Calculated properties

In2SeS (space group P-6m2, no. 187), 33% unlike-species pairs, P-6m2 ordering; PBE+D3(BJ); cell volume per atom 27.8 A^3/atom
SbVSe4 (space group P6_3/mmc, no. 194), (0001) in-plane biaxial strain of -1.2%; PBE+D3(BJ); cell volume per atom 21.8 A^3/atom
LiTlBr2 (lithium thallium bromide) (space group P4/mmm, no. 123); DFT (PBE); cell volume per atom 27.7 A^3/atom
Y-Fe compound YFe2 (space group Fd-3m, no. 227); SevenNet-0 (machine-learned potential); cell volume per atom 16.2 A^3/atom
Al2Ga2PSb3 (space group Pm, no. 6), (001) in-plane biaxial strain of +2.25%; DFT (PBEsol); cell volume per atom 27.4 A^3/atom
GaInN2 (gallium indium nitride) (space group P3m1, no. 156); revPBE; cell volume per atom 14.2 A^3/atom
Ba2TiSnO6 (barium titanium tin oxide) (space group P4/mmm, no. 123); PET-OMat-S (machine-learned potential); cell volume per atom 13.9 A^3/atom
In5ScN6 (space group Cm); GFN1-xTB (tight binding); cell volume per atom 14.5 A^3/atom
InAgO (indium silver oxide) (space group P-42m, no. 111); DFT (r2SCAN); cell volume per atom 20.1 A^3/atom
KBiO2 (potassium bismuth oxide) (space group R-3m, no. 166); DFT (r2SCAN); cell volume per atom 17.4 A^3/atom; vs measured: KBiO2 (C2/c): volume = 18.92 Å³/atom (diffraction)
lanthanum scandate (space group P3m1, no. 156), under an applied pressure of 8 GPa; MACE-MPA-0 (machine-learned potential); cell volume per atom 13.4 A^3/atom; vs measured: LaScO3 (Pnma) at ambient pressure: volume = 13.31 Å³/atom (diffraction)
Ir2NiCuAl4 (space group Cmmm), +1.2% uniaxial strain along [010]; PET-OMat-S (machine-learned potential); cell volume per atom 13.3 A^3/atom
B2Te5 (space group I4/m, no. 87); r2SCAN+rVV10; cell volume per atom 26.5 A^3/atom
InGa3As4 (indium gallium arsenide) (space group Cm, no. 8), (100) in-plane biaxial strain of +1.6%; PET-OMat-S+D3(BJ) (machine-learned potential); cell volume per atom 25.0 A^3/atom
DyNi4P12 (dysprosium nickel phosphide) (space group Im-3, no. 204); DFT (PBE); cell volume per atom 14.5 A^3/atom
Ruddlesden-Popper Al2Gd2SrO7; PBE+U; cell volume per atom 11.6 A^3/atom
HfNi6Ge4Si2 (space group P6/mmm); DFT (PBE); cell volume per atom 13.1 A^3/atom
Ru-Al compound Ru2Al9 (space group P2_1/c, no. 14), under an applied pressure of 6 GPa; PET-OMat-S (machine-learned potential); cell volume per atom 15.6 A^3/atom
NbVN2 (space group Pmma), +1% biaxial strain in the (010) plane; DFT (PBE); cell volume per atom 9.9 A^3/atom
Y-Ta-Ag-Cu compound YTaAg2Cu8 (space group R3m, no. 160), (0001) in-plane biaxial strain of -1%; SevenNet-l3i5 (machine-learned potential); cell volume per atom 14.2 A^3/atom
wurtzite AlSb (space group P63mc); PBE+D3(BJ); cell volume per atom 29.3 A^3/atom; vs measured: AlSb (F-43m): volume = 28.86 Å³/atom (diffraction)
NaCl-type scandium arsenide; DFT (r2SCAN); cell volume per atom 20.5 A^3/atom; vs measured: volume = 20.39 Å³/atom (diffraction)
MgCd2HgS4 (magnesium cadmium mercury sulfide) (space group P1, no. 1), 56% unlike-species pairs, P1 ordering; DFT (PBEsol); cell volume per atom 24.4 A^3/atom
Cd3Sn2MgO6 (cadmium tin magnesium oxide) (space group P4mm, no. 99), under an applied pressure of 6 GPa; rVV10; cell volume per atom 14.6 A^3/atom
α-Sn (space group Fd-3m); GFN1-xTB (tight binding); cell volume per atom 34.4 A^3/atom; vs measured: volume = 34.19 Å³/atom (diffraction)
ZrSi2CGe2 (space group Imm2, no. 44); DFT (PBE); cell volume per atom 19.1 A^3/atom
CaZrAs2 (calcium zirconium arsenide) (space group R-3m, no. 166); DFT (PBE); cell volume per atom 23.2 A^3/atom
Cu3MnVSb4 (copper manganese vanadium antimonide) (space group P6_3/mmc, no. 194); DFT (PBE); cell volume per atom 18.3 A^3/atom
CdSnO2 (cadmium tin oxide) (space group R3m, no. 160); DFT (PBE); cell volume per atom 17.2 A^3/atom
NiAgCu2 (space group R3m), +1% uniaxial strain along [0001]; MACE-MPA-0 (machine-learned potential); cell volume per atom 13.4 A^3/atom
TiNb3WC5 (space group R3m); DFT (PBEsol); cell volume per atom 10.6 A^3/atom
Co-Pt-Ni compound CoPtNi2 (space group Pmmm, no. 47); SevenNet-l3i5 (machine-learned potential); cell volume per atom 12.2 A^3/atom